{"formula": "PtTe (platinum telluride)", "sg": "R-3m, No. 166", "xc": "optB88-vdW", "unit-cell edge length a [Å]": 4.011, "c lattice constant [Å]": 20.546, "measured": "a = 3.963, c = 19.983 Å (ZrCl type, monoclinic structure described in idealised rhombohedral symmetry, hexagonal axes)"}
{"formula": "Ba₂YInSe₅ (barium yttrium indium selenide)", "sg": "Cmc2₁, No. 36", "xc": "revPBE", "formation energy per atom [eV per atom]": -1.61}
{"formula": "LuCoC₂ (lutetium cobalt carbide)", "sg": "Amm2, No. 38", "xc": "DFT-LDA", "magnetization M [μB/atom]": 0.00}
{"formula": "T′-phase Nd₂CuO₄", "xc": "PBEsol+U", "remark": "of the electrons alone, at long wavelengths, on the crystal relaxed again in that, with a U of 7 eV on Cu", "refractive index (RI)": 2.63, "birefringence Δn": 0.705}
{"formula": "åkermanite (Ca₂MgSi₂O₇)", "xc": "HSE06+D3", "unit-cell edge length a [Å]": 7.758, "c lattice constant [Å]": 4.947, "measured": "a = 7.843, c = 5.01 Å (akermanite (melilite type))"}
{"formula": "NaOsO3", "sg": "Pnma", "xc": "r2SCAN meta-GGA", "bulk modulus K [GPa]": 169, "measured": "bulk modulus 152 GPa (orthorhombic perovskite, synchrotron XRD compression to 41 GPa)"}
{"formula": "orthorhombic LuFeO₃", "xc": "r2SCAN+D4", "formation energy per atom [eV per atom]": -2.83}
{"formula": "ferroelectric LiTaO3", "sg": "R3c", "xc": "r2SCAN+rVV10", "longitudinal acoustic velocity (vL) [km s⁻¹]": 5.94, "transverse sound velocity [km s⁻¹]": 3.56, "Debye temperature [K]": 537, "measured": "longitudinal speed of sound 6.19 km/s, transverse speed of sound 3.514 km/s (trigonal, 298 K, Hill average of single-crystal elastic constants), Debye temperature 504 K (single crystal, from elastic constants, tantalum-rich crystal, from measured elastic constants)"}
{"formula": "γ-Si₃N₄", "sg": "Fd-3m, No. 227", "xc": "RPBE", "unit-cell edge length a [Å]": 7.829, "measured": "a = 7.738 Å (cubic spinel (gamma), powder, quoted from earlier experiment)"}
{"formula": "cubic SrTiO3", "sg": "Pm-3m", "xc": "r2SCAN+rVV10", "bulk modulus K [GPa]": 194, "measured": "bulk modulus 168.6 GPa (pulse-echo ultrasonics at ambient conditions)"}
{"formula": "Cr3Si-type Mo₃Al", "xc": "PBE0", "mean atomic volume [Å³ per atom]": 14.9}
{"formula": "TlCl (thallium chloride)", "sg": "Pm-3m, No. 221", "case": "on the r2SCAN+rVV10 structure", "xc": "r2SCANh", "computed VBM–CBM gap [eV]": 2.92, "measured": "band gap 3.2 eV (single crystal, luminescence excitation spectra)"}
{"formula": "antifluorite Na₂Se", "sg": "Fm-3m, No. 225", "xc": "optB86b-vdW", "mean atomic volume [Å³ per atom]": 26.2, "measured": "volume 26.31 Å³/atom (diffraction)"}
{"formula": "1T-TiSe2", "sg": "P-3m1", "xc": "r2SCAN0", "remark": "without LO-TO splitting", "top zone-centre optical mode [cm⁻¹]": 330}
{"formula": "BaAl₄Se₇ (barium aluminum selenide)", "sg": "Pc, No. 7", "xc": "revPBE", "unit-cell edge length a [Å]": 7.813, "b [Å]": 6.739, "c lattice constant [Å]": 15.230, "unit-cell angle β [°]": 120.74}
{"formula": "stibnite Sb₂S₃", "xc": "MS2", "unit-cell edge length a [Å]": 11.692, "b [Å]": 3.835, "c lattice constant [Å]": 11.209, "measured": "a = 11.32, b = 3.833, c = 11.233 Å (diffraction, on the paper's own axes)"}
{"formula": "A15 V₃Sn", "xc": "r2SCAN+rVV10", "formation energy per atom [eV per atom]": -0.16, "measured": "formation enthalpy -66.9 kJ/mol (cubic, 298 K)"}
{"formula": "ilmenite (FeTiO₃)", "case": "on the r2SCAN+U structure", "xc": "LC-ωPBE", "computed VBM–CBM gap [eV]": 8.24}
{"formula": "L12 CrPt₃", "sg": "Pm-3m, No. 221", "xc": "BEEF-vdW", "remark": "in its own antiferromagnetic order", "magnetization M [μB/atom]": 0.00, "measured": "net moment 0.63 μB/atom (from the magnetisation, on an annealed alloy)"}
{"formula": "ScAlO3 perovskite", "sg": "Pnma", "xc": "rVV10", "bulk modulus K [GPa]": 207, "measured": "bulk modulus 218 GPa (isothermal equation of state from diffraction to 5.2 GPa)"}
{"formula": "ε-FeSi", "xc": "RPBE", "C33 [GPa]": 367, "C44 [GPa]": 150, "C66 [GPa]": 150, "measured": "C44 125.2 GPa (single crystal, 300 K)"}
{"formula": "zinc-blende HgSe", "sg": "F-43m", "xc": "r2SCAN+rVV10", "mean atomic volume [Å³ per atom]": 29.0, "measured": "volume 27.98 Å³/atom (diffraction)"}
{"formula": "CsSnI₃ (cesium tin iodide)", "sg": "Pnma, No. 62", "xc": "r2SCAN+rVV10", "remark": "it relaxed far from the starting structure", "unit-cell edge length a [Å]": 8.816, "b [Å]": 12.326, "c lattice constant [Å]": 8.381, "measured": "a = 10.35, b = 4.763, c = 17.684 Å (300 K, X-ray diffraction, on the paper's own axes)"}
{"formula": "KClO₄", "sg": "Pnma, No. 62", "xc": "r2SCAN0", "electronic part of the relative permittivity (εel)": 2.11}
{"formula": "monoclinic MoO₂", "xc": "r2SCAN0", "mean atomic volume [Å³ per atom]": 10.9, "measured": "volume 10.96 Å³/atom (diffraction)"}
{"formula": "CdCl2-type NiCl₂", "xc": "PBEsol+U", "remark": "on the crystal relaxed again in that, with a U of 6.2 eV on Ni; relaxed again to a c axis 9% longer than its ground state's", "electronic part of the relative permittivity (εel)": 3.55}
{"formula": "ferroelectric NaNO₂", "xc": "MS2", "C33 [GPa]": 68.7, "C44 [GPa]": 14.3, "C66 [GPa]": 10.7}
{"formula": "Be₃Al₂Si₆O₁₈ beryl", "xc": "r2SCAN, Reuss's bound at 300 K", "bulk modulus K [GPa]": 182, "measured": "bulk modulus 181 GPa (beryl, single crystal, 298 K, adiabatic)"}
{"formula": "Si₂ON₂", "sg": "Cmc2₁, No. 36", "xc": "HSEsol", "formation energy per atom [eV per atom]": -1.84, "measured": "formation enthalpy -925 kJ/mol (sinoite, 298.15 K)"}
{"formula": "YCd₄O(BO₃)₃", "sg": "Cm, No. 8", "case": "on the r2SCAN structure", "xc": "G0W0@r2SCAN", "computed VBM–CBM gap [eV]": 4.35}
{"formula": "α-Fe₂O₃", "sg": "R-3c, No. 167", "xc": "rev-vdW-DF2", "unit-cell edge length a [Å]": 4.972, "c lattice constant [Å]": 13.741, "measured": "a = 5.03, c = 13.75 Å (hematite, XRD database card)"}
{"formula": "Ba₃V₄O₁₃ (barium vanadium oxide)", "sg": "C2/c, No. 15", "xc": "PBE0", "remark": "of the electrons alone, at long wavelengths", "refractive index (RI)": 1.77, "birefringence Δn": 0.0424}